Computed values

TiMoN2 (space group P-3m1) (+1.5% biaxial strain in the (0001) plane) was studied in DFT (r2SCAN), where its mean atomic volume equals 10 Å3/atom.

Al2 Bi1 O6 Sc1 (space group I-42m, no. 121) (pressurized to 8 GPa) was studied in hybrid DFT (HSE06), where its calculated minimum direct band gap equals 3.834 eV.

Within DFT (r2SCAN), Hf2 K1 La1 O6 (space group Amm2, no. 38) is found to have a directional harmonic mean hole mass ⟨1/mh*⟩⁻¹ of 1.367 m₀.

2H-gallium(III) arsenide was studied in GW (G₀W₀@LDA), where its calculated VBM–CBM gap equals 1.0 eV. As measured, GaAs (F-43m) has a band gap of 1.42 eV (298 K, direct).

Within PET-MAD-S 1.6 (machine-learned potential), KTlBr2 (space group P-3m1) (remark: without LO-TO splitting) is found to have a top zone-centre optical mode of 131 cm^-1.

Within DFT-LDA, copper cadmium germanium selenide (space group I-42m, no. 121) (remark: without LO-TO splitting) is found to have a top zone-centre optical mode of 269 cm^-1. As measured, Cu2CdGeSe4 (Pmn21) has a highest zone-centre phonon of 277 cm⁻¹ (powder, 295 K, micro-Raman).

Within PET-OMAD-S (machine-learned potential), GeSiO4 (space group Cmmm) (+1.6% biaxial strain in the (001) plane) is found to have a strain energy per atom of 5.651 meV/atom and a half-trace of the in-plane stress tensor (compression negative) of 6.286 GPa.

Within DFT (PBEsol), Co2 Pd1 (space group P-3m1, no. 164) is found to have a density of states within about 0.2 eV of the Fermi energy of 0.889 states/eV per atom, a Fermi velocity averaged over the Fermi surface of 3.671 10⁵ m/s, a spin polarisation near the Fermi level of -60.76 % and a highest spin magnetic moment among all atomic sites of 1.826 Bohr magnetons.

Within PET-MAD-S 1.6 (machine-learned potential), SnSiGe2 (space group Pmm2) (at 1 GPa) (remark: without LO-TO splitting) is found to have a top zone-centre optical mode of 366 cm^-1.

Within HSEsol, ordered MgGe0.5Si0.5O3 (space group Cc, no. 9) is found to have a calculated VBM–CBM gap of 5.4 eV.

Within DFT (PBEsol), C1 O6 Si2 (space group C222, no. 21) (pressurized to 2.5 GPa) is found to have an electron effective mass m* of 0.55 m₀.

Within rev-vdW-DF2, ordered MnPS1.5Se1.5 (space group R3, no. 146) (ε_biax = +3% in the (0001) plane) is found to have an a of 6.361 Å, a c of 19.09 Å, a mass per unit volume of 3.761 g cm⁻³, an average nearest-neighbor distance ⟨dNN⟩ of 2.244 Å, a smallest first-neighbour distance of phosphorus of 2.070 Å and a longest P bond length in the first coordination shell of 2.233 Å.